Calculated properties

crystal, symmetry, system, method, result, experiment
trigonal HfSe2, "P-3m1, no. 164", "bromine atom occupying a selenium lattice site (BrSe), (0001)-oriented, in-plane biaxial strain of -0.5%, 1 of 18 sites doped", PBE+D3(BJ), lattice constant a 3.697 Å; unit-cell edge length c 6.122 Å; average bond length at the dopant site (3 nearest neighbors) 2.798 Å; relative change in volume per atom 0.533 %, -
hexagonal LiCu2Sn, "P6_3/mmc, no. 194", -, DFT-LDA, lattice constant a 4.207 Å; unit-cell edge length c 7.433 Å; density ρ 7.366 g/cm^3; mean nearest-neighbor separation 2.453 Å; minimum interatomic distance 2.385 Å, "a = 4.307, c = 7.62 Å (powder X-ray diffraction)"